First-principles data

rhombohedral Ag2PtO2 (R-3m, No. 166) by LAK → electronic DOS in a window of about ±0.2 eV centered on the Fermi energy 0.274 states/eV per atom
PdCo3GeSi3 (R3), +1% biaxial strain in the (0001) plane by PET-MAD-S 1.6 (machine-learned potential) → mean atomic volume 11.9 Å3/atom
orthorhombic W2Se3Te (Imm2, No. 44) by optB88-vdW (remark: doubtful) → harmonic mean of the directional hole effective masses 0.937 mₑ
trigonal In2SeS (P3m1, No. 156), 1.5 GPa by GLLB-SC → calculated bandgap energy 1.21 eV
cubic Zr3TaCr2 (Fd-3m, No. 227) by PBE → mean atomic volume 18.5 Å3/atom
perovskite-type YRh3B (Pm-3m) by PBEsol → mean atomic volume 14.4 Å3/atom [measured: volume = 14.44 Å³/atom (diffraction)]
In2AlSbAs2 (I-4m2), -3% biaxial strain in the (001) plane, other dimensions held by PBE → strain energy Es 19.76 meV per atom, direction-averaged in-plane stress σip (positive for tension) -3.807 GPa
Ga3N2P (P3m1) by PBEsol → unit-cell edge length a 3.384 angstrom, c lattice constant 16.92 angstrom, density ρ 5.308 g cm⁻³, mean distance to the closest neighbouring atom 2.013 angstrom
tetragonal Pb3STe2 (I4/mmm, No. 139), ε_[001] = -1.2%, uniaxial by PBEsol → mean transverse strain ε_trans 0.080 %
orthorhombic InCuS (Cmme, No. 67) by SevenNet-l3i5 (machine-learned potential) (remark: doubtful: it relaxed to a cell whose proportions differ from the given one's by over 8%) → mean atomic volume 28.3 Å3/atom
VHfS2Se2, atomically thin sheet, under an in-plane biaxial strain of +1.5% by PBE (remark: doubtful) → net spin moment 0.18 μB/atom
tetragonal MnFeCo3Ni3 (P-4m2, No. 115), ε_biax = +2.4% in the (001) plane by PET-OMat-S (machine-learned potential) → strain energy Es 5.642 meV per atom, direction-averaged in-plane stress σip (positive for tension) 3.277 GPa